TaSiAs (space group P4/nmm, tetragonal), (100) slab, film thickness 8.7 Å by PET-OMAD-S (machine-learned potential) => γ_surf 2.05 J m-2
VMoN2 (space group P-6m2), (11-20) surface, 4.2 Å film by DFT-PBEsol => γ_surf 2.81 J m-2
Ta3HfMn2Sb2 (space group Pm) by SevenNet-l3i5 (machine-learned potential) => ΔHf -0.06 eV per atom
CdH2O2, F substituting for O (F_O) in a sheet, substituted fraction x = 1/14 by SevenNet-0 (machine-learned potential) => energy of substitution -0.22 eV
VTaC2 (space group R-3m, rhombohedral) by BLYP => computed energy band gap 0.00 eV
ordered Cs0.5Rb0.5O (space group Imm2, orthorhombic) by MS2 => CBM effective mass 0.62 m_0
Sc2CSe (space group R3m), (11-20) surface, 5.7 Å film by PBE0 => computed direct gap Eg,dir 2.106 eV
VNiSi (space group F-43m), (110) surface, 3.9 Å film by DFT-r2SCAN (remark: doubtful) => electronic DOS in a window of about ±0.2 eV centered on the Fermi energy 0.287 states/eV per atom, near-EF spin polarization 43.82 %
TiMg2SiO6 (space group R3, rhombohedral), In substituting for Ti (In_Ti), substituted fraction x = 1/4 by PET-OMat-S (machine-learned potential) => energy of substitution 6.10 eV
InLiO2 (space group R-3m, rhombohedral), (11-20) slab, film thickness 4.8 Å by DFT (LDA) => computed energy band gap 1.14 eV; vs expt.: bulk InLiO2 (tetragonal, I41/amd): band gap = 4.0 eV (powder, UV-vis diffuse reflectance)
MoNbSe4 (space group P-6m2, hexagonal), Bi substituting for Se (Bi_Se) (next to 3 Mo), Bi doping level: 6.25% by r²SCAN+rVV10 (remark: doubtful) => electronic DOS in a window of about ±0.4 eV centered on the Fermi energy 0.490 states/eV per atom
orthorhombic V2O5 (space group Pmmn, orthorhombic), (010) slab, film thickness 11.6 Å by DFT-PBEsol => computed energy band gap 1.22 eV; vs expt.: bulk V2O5 (orthorhombic, Pmmn): optical gap = 2.2 eV (single crystal, optical absorption edge)